First-principles data

Calculations on BaCaVO4 (barium calcium vanadium oxide) [I4mm] with DFT (LDA) yield an average volume per atom of 13.0 Å³/atom.
Calculations on Al2O3 [R3m] (-1.2% uniaxial strain along [0001]) with DFT-PBEsol (remark: without LO-TO splitting) yield a top zone-centre optical mode of 848 cm^-1. As measured, unstrained Al2O3 (corundum, R-3c) has a highest zone-centre phonon of 751 cm⁻¹ (ceramic, Raman backscattering).
Calculations on Na3V6N11 [P4bm] (+2.4% biaxial strain in the (100) plane) with DFT-PBEsol yield a hole effective mass m_h* harmonically averaged over directions of 1.778 m0, an elastic strain energy of 4.491 meV atom⁻¹ and an avg. in-plane stress (+ = tension) of 2.220 GPa.
With optB86b-vdW, we obtain for RuCoNi2Ge4 [Pm] (-1.5% biaxial strain in the (001) plane) an electronic density of states near the Fermi level (within about 0.4 eV) of 0.409 states/eV per atom.